r2SCAN run on Mn3CoFe6Ni6 (I4mm) finished: magnetic moment = 2.1 μ_B/atom
PBEsol run on zinc(II) selenide (ZnSe) (P42/mnm, tetragonal), +1.5% biaxial strain in (100), no Poisson relaxation finished: harmonic mean of the directional hole effective masses = 0.329 m_0, strain-induced change in total energy = 4.106 meV atom⁻¹, mean in-plane normal stress in the tension-positive convention = 1.994 GPa [measured: unstrained ZnSe (F-43m): hole mass 0.6 m_e (density-of-states)]
PBEsol run on CsYO2 (cesium yttrium oxide) (P63/mmc, hexagonal), at 10 GPa finished: unit-cell parameter a = 3.412 Å, unit cell dimension c = 12.99 Å, density ρ = 6.437 g cm⁻³, mean NN distance = 2.423 Å, mean Cs-site bond distance (CN = 6) = 2.904 Å
HISS run on Cr2VNb2N5 (chromium vanadium niobium nitride) (P-1, triclinic), ordered P-1 structure finished: calculated E_gap = 0.0 eV
r²SCAN0 run on PtI2Br (C2/c), -2% biaxial strain in the (001) plane finished: calculated E_gap = 1.8 eV
SOGGA run on BaCaTaNbO6 (F-43m, cubic), +2% [001] uniaxial strain finished: calculated E_gap = 0.0 eV
SevenNet-0 (machine-learned potential) run on TiNi4Al5 (P4/mmm) (remark: without LO-TO splitting) finished: maximum zone-center phonon frequency (no LO-TO splitting) = 329 1/cm
PBEsol run on Ba-Mn-In compound BaMn2In2 (I4/mmm, tetragonal) finished: atomic volume = 25 A^3/atom
PBEsol+SOC run on Fe-Pt-Ni compound Fe7Pt2Ni5 (P4/mmm, tetragonal) finished: calculated E_gap = 0.0 eV
HISS+SOC run on Ti2PtSiGe (Immm) finished: calculated E_gap = 0.0 eV
r²SCAN+rVV10 run on carbon diselenide (CSe2) (Pa-3, cubic), at 1.5 GPa finished: harmonic mean of the directional hole effective masses = 0.899 m_0
r2SCAN run on Ga5Al3Se7S (P3m1, trigonal) finished: CBM effective mass = 0.28 m_0
LDA run on MnH2 (I4/mmm) (remark: not the ground state) finished: calculated E_gap = 0.0 eV
HSE06 run on barium selenide (BaSe) (P63/mmc, hexagonal) finished: calculated minimum vertical band gap = 2.856 eV, Hill shear modulus = 20.27 GPa, Hill-averaged Young's modulus = 51.34 GPa, stiffness matrix element C11 = 57.91 GPa, stiffness matrix element C12 = 26.36 GPa, stiffness matrix element C13 = 19.15 GPa [measured: BaSe (NaCl structure, Fm-3m): smallest direct gap 3.66 eV (2 K, at X)]
r²SCAN+rVV10 run on ZrWSe2Te2 (P-3m1, trigonal) finished: E_f = -0.6 eV per atom
HSE06 run on 36H-silicon carbide (P3m1, trigonal), +3% [0001] uniaxial strain finished: unit-cell parameter a = 3.066 Å, unit cell dimension c = 93.18 Å, density ρ = 3.159 g cm⁻³, mean NN distance = 1.889 Å, shortest center-to-vertex distance in the Si coordination polyhedron = 1.888 Å, largest Si–ligand distance in the first coordination shell = 1.935 Å [measured: unstrained SiC (P3m1): a = 3.078, c = 90.65 Å (diffraction); unstrained SiC (α, P63mc): density 3190 kg/m³ (ceramic)]